DFT results

Measurements on YTiGe (I4/mmm) find a = 4.049, c = 15.258 Å (diffraction).
Task: estimate the r²SCAN result for YTiGe (I4/mmm).
Answer: lattice parameter a 4.057 Å, length of lattice vector c 15.44 Å, mass per unit volume 5.474 g/cc, average nearest-neighbour interatomic distance 2.839 Å and smallest interatomic separation 2.768 Å

Q: What does r²SCAN give for Pb_Sn in ordered Sn0.2Ge0.4Si0.4 (P-1) (1 of 6 replaced)?
A: The lattice parameter a is 4.073 Å, the lattice constant b is 5.759 Å, the length of lattice vector c is 10.75 Å, the average distance from the dopant site to its 4 nearest neighbors is 2.680 Å and the relative change in volume per atom is 0.498 %.

Q: What does r²SCAN give for Nb_Sn in BaHgSnS4 (Ama2) (1 of 4 replaced)?
A: The lattice parameter a is 10.93 Å, the lattice constant b is 10.85 Å, the length of lattice vector c is 6.712 Å, the average distance from the dopant site to its 4 nearest neighbors is 2.322 Å and the relative change in volume per atom is -0.651 %.

Q: What does GGA-PBEsol give for Lu_La in double perovskite MgLa2TiO6 (1 of 8 replaced)?
A: The lattice parameter a is 5.488 Å, the lattice constant b is 5.583 Å, the length of lattice vector c is 9.526 Å, the average distance from the dopant site to its 8 nearest neighbors is 2.448 Å and the relative change in volume per atom is -0.865 %.

In experiments on Ca3Al2O6 (β, Pa-3), the density is 3.04 g/cm³.
Task: estimate the HSE result for Ca3Al2O6 (I4/mmm).
Answer: lattice parameter a 3.653 Å, length of lattice vector c 18.91 Å, mass per unit volume 3.554 g/cc, average nearest-neighbour interatomic distance 1.957 Å and smallest interatomic separation 1.780 Å

Task: estimate the r²SCAN result for InGa4AsSb4 (Cm).
Answer: lattice parameter a 7.506 Å, lattice constant b 21.59 Å and length of lattice vector c 4.345 Å

Q: What does r2SCAN+D3(BJ) give for P substituting for Se (site 2 of 5) in W4Se5Te3 (Cm) (20% P)?
A: The lattice parameter a is 27.46 Å, the lattice constant b is 3.398 Å, the length of lattice vector c is 5.824 Å, the average distance from the dopant site to its 3 nearest neighbors is 2.385 Å and the relative change in volume per atom is -0.957 %.

Q: What does r²SCAN give for Pt substituting for Tl in BaTlAs (P3m1) (1 in 9)?
A: The lattice parameter a is 4.614 Å, the length of lattice vector c is 5.330 Å, the average distance from the dopant site to its 3 nearest neighbors is 2.561 Å and the relative change in volume per atom is -3.033 %.

Q: What does GGA-PBEsol give for InAl5Sb6 (Pm)?
A: The lattice parameter a is 7.626 Å, the lattice constant b is 4.404 Å and the length of lattice vector c is 10.77 Å.

When Cu3Sn (phase not stated) is measured, the density is 8.9 g/cm³ (298 K).
Q: What does r²SCAN give for Cu3Sn (P63/mmc)?
A: The lattice parameter a is 5.542 Å, the length of lattice vector c is 4.241 Å, the mass per unit volume is 9.106 g/cc, the average nearest-neighbour interatomic distance is 2.612 Å and the average distance d_avg from Sn to the 12 nearest atoms is 2.750 Å.

Q: What does r²SCAN give for Sn_Ge in HfPdGe (P63mc) (1 of 12 replaced)?
A: The lattice parameter a is 4.287 Å, the length of lattice vector c is 6.653 Å, the average distance from the dopant site to its 10 nearest neighbors is 2.884 Å and the relative change in volume per atom is 1.204 %.

Task: estimate the r²SCAN result for Mn_Mo in HfZr2MoC4 (R3m) (1 of 4 replaced).
Answer: lattice parameter a 3.257 Å, length of lattice vector c 31.59 Å, average distance from the dopant site to its 6 nearest neighbors 2.201 Å and relative change in volume per atom -0.384 %

Task: estimate the GGA-PBEsol result for Ca_Fe in FeIr3 (P4/mmm) (1 of 8 replaced).
Answer: lattice parameter a 3.795 Å, length of lattice vector c 3.796 Å, average distance from the dopant site to its 12 nearest neighbors 2.768 Å and relative change in volume per atom 2.275 %

When unstrained MnO (NaCl type, rhombohedrally distorted, R-3m) is measured, a = 4.45 Å.
Task: estimate the GGA-PBEsol result for MnO (R-3m) (under -3.6% of biaxial strain in the (0001) plane).
Answer: lattice parameter a 3.033 Å and length of lattice vector c 7.601 Å

Experiment gives AlAsO4 (alarsite, P3121) a density of 3.32 g/cm³.
Q: What does r²SCAN give for AlAsO4 (Cmmm)?
A: The lattice parameter a is 5.993 Å, the lattice constant b is 6.338 Å, the length of lattice vector c is 2.827 Å, the mass per unit volume is 5.130 g/cc, the average nearest-neighbour interatomic distance is 1.826 Å and the smallest interatomic separation is 1.796 Å.

Q: What does r²SCAN give for ordered Mg0.625Zn0.375 (P63/mcm)?
A: The lattice parameter a is 7.979 Å and the length of lattice vector c is 5.552 Å.